Calculated properties

r2SCAN+rVV10 run on Cu₂HgSnTe₄ (I-42m), (101)-oriented surface, half a plane of Hg termination above Te finished: isotropic part of the surface stress tensor (positive for tension) = 0.0 N/m
r2SCAN run on double perovskite Sr₂YNbO₆, neutral vacant niobium site, under niobium-rich conditions finished: energy of formation = 16.83 eV
r2SCAN run on Ta₃Pd₂ (I4/mmm), (103)-oriented surface, Ta termination above Pd finished: vacuum work function = 4.03 eV
r2SCAN with HSE06 band edges run on ordered Mg₀.₅Hg₀.₅S (P3m1), vacant magnesium site, in the growth regime where the defect forms most readily (remark: further charges may be stable) finished: energy of defect formation with the Fermi level at the gap centre = 1.90 eV
r2SCAN run on rutile GeO₂, hydrogen hopping between interstitial positions, q=+1 (remark: this method missed its lab check) finished: migration energy barrier in the [0 0 1] direction = 0.71 eV
r2SCAN+rVV10 with HSE06 band edges run on ordered W₀.₈₇₅Mo₀.₁₂₅Se₂ (P-6m2), substitutional rhenium on the molybdenum site finished: number of unpaired electrons (q = +1) = 0.00, number of unpaired electrons (q = 0) = 1, number of unpaired electrons (q = -1) = 0.00
r2SCAN+rVV10 run on BaSnS₂ (P2₁/c) finished: atomic volume = 28.8 Å³/atom [expt.: volume = 28.57 Å³/atom (diffraction)]
HSE06 run on ordered Ga₀.₇₅Al₀.₂₅N (Cm), interstitial nitrogen finished: double donor level (2+/+) above Ev = 0.21 eV, double donor level (2+/+) below Ec = 3.52 eV, donor level (+/0) above Ev = 2.05 eV, donor level (+/0) below Ec = 1.68 eV, acceptor level (0/-) above Ev = 2.69 eV, acceptor level (0/-) below Ec = 1.04 eV
r2SCAN run on CoGa₂Al (Cmcm), (110)-oriented surface, Al termination above Co finished: specific surface energy = 1.22 J m-2
r2SCAN run on ordered W₀.₇₅Mo₀.₂₅ (P4/mmm), (110)-oriented surface, half a plane of WMo termination above 2 W finished: outward displacement of the outermost Mo atoms relative to the slab centre = -0.24 Å, outward displacement of the outermost W atoms relative to the slab centre = -0.25 Å
HSE06 run on rocksaline MgMoN₂, (0001)-oriented surface, half a plane of Mg termination above N, from the bulk band edges finished: ionization potential (IP) = 2.70 eV
r2SCAN run on wurtzite GaN (P63mc), P on N's site next to interstitial N finished: metastable double donor level (2+/+) above Ev = 0.80 eV
r2SCAN with HSE06 band edges run on Ca₃AsN (Pnma), substitutional carbon on the nitrogen site finished: full width at half maximum of the emission band at 300 K for hole capture at charge -1 = 0.35 eV
r2SCAN with HSE06 band edges run on CaCN2 (R-3m), O on N's site, in the growth that favours it most (remark: further charges may be stable) finished: formation energy E_f of the defect with charge +1 for a Fermi level at the top of the valence band = -0.10 eV, formation energy E_f of the defect with charge 0 for a Fermi level at the top of the valence band = 2.86 eV, formation energy E_f of the defect with charge -1 for a Fermi level at the top of the valence band = 5.84 eV
r2SCAN with HSE06 band edges run on Ti₂Ir₂BiAs (Pm), substitutional oxygen on the arsenic site, Wyck. 1b, frac. coords. 0.12 0.5 0.88 (remark: further charges may be stable) finished: ZPL (h⁺ capture at q = -2) = 0.82 eV, Franck–Condon relaxation energy on hole trapping by the -2 charge state = 0.31 eV, photoluminescence peak energy for radiative recombination of a valence-band hole with the defect in charge state -2 = 0.52 eV, full width at half maximum of the emission band at 300 K for hole capture at charge -2 = 0.30 eV
r2SCAN run on Ag(AsF6)F (Pnma), (011) surface, ending in F over F finished: site-projected magnetic moment of the outermost Ag atoms = 0.46 μB
r2SCAN with HSE06 band edges run on Sr₂GaNbO₆ (I4/m), vacant strontium site, in the growth regime where the defect forms most readily (remark: further charges may be stable) finished: formation energy E_f of the defect with charge +2 for a Fermi level at the top of the valence band = 2.88 eV, formation energy E_f of the defect with charge 0 for a Fermi level at the top of the valence band = 4.11 eV, formation energy E_f of the defect with charge -1 for a Fermi level at the top of the valence band = 4.62 eV, formation energy E_f of the defect with charge -2 for a Fermi level at the top of the valence band = 5.44 eV
r2SCAN with HSE06 band edges run on ZnSnF₆ (R-3), substitutional lithium on the zinc site, in the growth regime where the defect forms most readily (remark: further charges may be stable) finished: energy of defect formation with the Fermi level at the gap centre = 0.11 eV
r2SCAN with HSE06 band edges run on ordered Sc₀.₂₅Ga₀.₇₅N (Cm), antisite gallium on the nitrogen sublattice, Wyckoff position 2a (0.31, 0, 0.3) (remark: further charges may be stable) finished: donor level (+/0) above Ev = 1.95 eV, donor level (+/0) below Ec = 1.44 eV, acceptor level (0/-) above Ev = 2.54 eV, acceptor level (0/-) below Ec = 0.84 eV, double acceptor level (-/2-) above Ev = 2.98 eV, double acceptor level (-/2-) below Ec = 0.41 eV
r2SCAN with HSE06 band edges run on RbBS₃ (P2₁/c), substitutional bromine on the sulfur site, on the 4e position, fractional coordinates 0.06, 0.7, 0.87 (remark: further charges may be stable) finished: FWHM at 300 K of the luminescence from electron capture by a centre of charge +1 = 0.64 eV
r2SCAN run on Hf₅Al₃N (P6₃/mcm), (0001)-oriented surface, Hf₂N termination above Hf₃Al₃ and, on the other side, Hf₃Al₃ termination above Hf₂N finished: average surface energy = 2.24 J m-2, average isotropic surface stress (positive = tensile) = 0.9 N/m
r2SCAN+rVV10 with HSE06 band edges run on Sb₂Te₂S (R-3m), substitutional thulium on the antimony site, in the growth regime where the defect forms most readily finished: energy of defect formation with the Fermi level at the gap centre = 0.93 eV
HSE06 run on SrCa3Ge2 (Pmc21), Li on Sr's site finished: acceptor level (0/-) above Ev = 0.01 eV, acceptor level (0/-) below Ec = 0.81 eV
r2SCAN with HSE06 band edges run on Sr5Ga6O14 (P21/c), Ga on Sr's site, site 4e at 0.16 0.09 0.47 finished: donor level (+/0) above Ev = 2.96 eV, donor level (+/0) below Ec = 1.80 eV, acceptor level (0/-) above Ev = 3.25 eV, acceptor level (0/-) below Ec = 1.52 eV
r2SCAN run on Mg₂B (R3m), (01-12)-oriented surface, half a plane of Mg termination above Mg finished: vacuum work function = 3.61 eV
r2SCAN with HSE06 band edges run on alpha-Li₃BO₃, substitutional cobalt on the lithium site, on the 4e position, fractional coordinates 0.01, 0.23, 0.48 finished: number of unpaired electrons (q = +1) = 3, number of unpaired electrons (q = 0) = 2, number of unpaired electrons (q = -1) = 1, number of unpaired electrons (q = -2) = 0.00
r2SCAN+rVV10 run on ScUS₄ (C2/m) finished: monolayer thickness between outermost atomic centers = 2.81 Å, single-layer strain on separation from the parent crystal = 0.0 %, bulk interlayer spacing = 5.81 Å, closest atomic contact between neighboring layers = 3.72 Å
r2SCAN+rVV10 with HSE06 band edges run on ordered ZnSnAs₁.₅P₀.₅ (C2), hydrogen in an interstitial position finished: transition level (+/-) above Ev = 0.85 eV, transition level (+/-) below Ec = 0.12 eV
HSE06 run on A-type La₂O₃, defect pair of substitutional germanium on the lanthanum site and substitutional yttrium on the lanthanum site (remark: the host may rearrange around Ge_La–Y_La(-3)) finished: binding energy (positive if bound) for (Ge_La–Y_La)′′′ from Ge_La′′′ + Y_La× = 0.15 eV
r2SCAN run on α-Co₂Si, dilute-limit Fe incorporation (remark: it replaces Co) finished: solution energy E_sol at solute saturation = 0.73 eV, volume change = 2.1 Å³ per solute atom, μ_solute = 2.7 μB
HSE06 run on sinoite (Si₂N₂O), defect pair of antisite oxygen on the nitrogen sublattice and a vacant nitrogen site (remark: some electrons of O_N(-3) may be the host's own; v_N can rearrange into a lower defect) finished: binding energy (positive if bound) for Fermi energy at the conduction band edge = -0.72 eV
r2SCAN with HSE06 band edges run on diopside (CaMgSi2O6) (C2/c), Mn on Mg's site, in the growth that favours it most finished: energy of defect formation with the Fermi level at the gap centre = -0.03 eV